With DFT (PBEsol), we obtain for La4Ga3FeO12 (P-1) an E_form of -2.7 eV/atom. Calculations on MnB₂ (manganese diboride) (#191) (uniaxial strain ε = -1.2% along [0001]) with DFT (PBEsol) yield a cell length a of 2.994 Å, a lattice parameter c of 2.847 Å, a ρ of 5.754 g cm⁻³, a ⟨d_NN⟩ of 1.899 Å, a minimum distance from Mn to its nearest neighbors of 2.239 Å and a longest Mn–X distance (X = first-shell neighbor) of 2.239 Å. In the lab, unstrained MnB2 (P6/mmm) shows a = 3.006, c = 3.038 Å (powder, 300 K, X-ray diffraction) and a density of 5.3 g/cm³. Calculations on Mg2LuSbO6 (C2/m) with mBJ (remark: doubtful) yield a harmonic mean of the directional hole effective masses of 1.924 m₀. With SG4, we obtain for AlHg₂CuSe₄ (#8) (uniaxial strain ε = -1% along [001]) a volume of 25 Å³ per atom. Calculations on SrSiF (#166) with HSEsol yield a volume of 20 Å³ per atom. With r2SCAN+D3(BJ), we obtain for VTaS₂Se₂ (#160) (in the TaMoS₂Se₂ lattice) a magnetic moment per atom of 0.2 μB/atom. With r2SCAN meta-GGA, we obtain for FeAlAu₂O₄ (#166) a magnetic moment per atom of 0.6 μB/atom. With HSE06 hybrid DFT, we obtain for Mg2Pb5S5Se2 (Cm) a theoretical minimum direct energy gap of 1.327 eV and a 50th-percentile optical transition energy of 3.974 eV. Calculations on Zn₂CdMg₂Se₅ (#119) (uniaxial strain ε = +2.4% along [100]) with r2SCAN+D4 yield a theoretical minimum direct energy gap of 2.022 eV. With DFT (PBEsol), we obtain for delta-WN (P-6m2) a DOS near E_F (about ±0.2 eV) of 0.498 states/eV per atom and a ⟨v_F⟩ of 7.243 10⁵ m/s. Calculations on PtTaTe₄ (#10) with rev-vdW-DF2 yield an E_form of -0.2 eV/atom. Calculations on Fe5Al4Ge (P4/mmm) with LDA+SOC yield a magnetic moment per atom of 0.2 μB/atom. Calculations on CoHf₄Se₈ (#12) with PET-OMat-S (machine-learned potential) yield a bulk elastic modulus of 48 GPa. With rev-vdW-DF2, we obtain for Ga₂In₂SSe₃ (#6) (under biaxial strain of -2.4% in the (001) plane) a volume of 26 Å³ per atom. With MS0, we obtain for Pd₃Ti (#59) a DOS near E_F (about ±0.2 eV) of 0.431 states/eV per atom. Calculations on NiGe2P3 (Cm) with SCAN yield a volume of 18 Å³ per atom. Calculations on Nb₄AgCu₃O₁₂ (#1) (at 7.5 GPa) with DFT (PBEsol) yield a harmonic mean of the directional hole effective masses of 2.559 m₀. With rMS-RPBEl, we obtain for BaAu2Al2 (P4/nmm) (at 0.5 GPa) a DOS near E_F (about ±0.2 eV) of 0.592 states/eV per atom. Calculations on WSi (P4/nmm) with DFT (PBEsol) yield a DOS near E_F (about ±0.2 eV) of 0.235 states/eV per atom, a ⟨v_F⟩ of 4.780 10⁵ m/s, a shear modulus (VRH average) of 171.4 GPa, a polycrystalline Young's modulus (Hill) of 420.3 GPa, a second-order elastic constant C11 of 394.8 GPa and a second-order elastic constant C12 of 182.1 GPa. Calculations on stannite ZnCu₂GeTe₄ with SOGGA yield a volume of 26 Å³ per atom. With r2SCAN+rVV10+SOC, we obtain for Ir₂Nb₃Zr₃ (#25) (strained +2.25% in shear between [100] and [001]) a DOS near E_F (about ±0.2 eV) of 0.794 states/eV per atom. Calculations on CS₂ (carbon bisulfide) (#136) (at 0.5 GPa) with r2SCAN+D3(BJ) (remark: doubtful) yield a harmonic mean of the directional hole effective masses of 1.016 m₀. Calculations on La₄GePTe₂ (#10) with r2SCAN+SOC yield a DOS near E_F (about ±0.4 eV) of 0.332 states/eV per atom. With rSCAN, we obtain for AlGa₂MgCa (#119) (remark: doubtful: it includes the strain energy of another functional's geometry) an E_form of -0.4 eV/atom. Calculations on Bi₂FeF₈ (#12) (under biaxial strain of +0.5% in the (001) plane) with DFT (PBEsol) yield a magnetic moment per atom of 0.4 μB/atom. Calculations on In₂Sc₂Se₃Te₃ (#6) (at 4 GPa) with DFT (PBEsol) yield a volume of 23 Å³ per atom. Calculations on WHg₂MgN₄ (#121) with r2SCAN meta-GGA yield a volume of 15 Å³ per atom. Calculations on CuPtIr₂ (#123) with rVV10 yield a bulk elastic modulus of 241 GPa. Calculations on Al₄Ru₅Nb (#123) with DFT (PBEsol) yield a volume of 14 Å³ per atom. With SCAN, we obtain for α-cristobalite SiO2 (P41212) a theoretical energy band gap of 6.3 eV. As measured, SiO2 (amorphous) has a band gap of 9.1 eV. With GW (G0W0 from HSE06), we obtain for SnSc₂MgO₆ (#164) an onset energy of strong light absorption (abs. coeff. 10/μm) of 5.672 eV, an optical reflectance for 589 nm light of 9.995 %, a real refractive index (589 nm) of 1.925, a k (589 nm) of 0.000, a real refractive index (193 nm) of 2.214 and a k (193 nm) of 0.318. Calculations on Al₄Ga₄TeSe₇ (#156) (under biaxial strain of -0.75% in the (0001) plane) with rev-vdW-DF2 yield a volume of 25 Å³ per atom.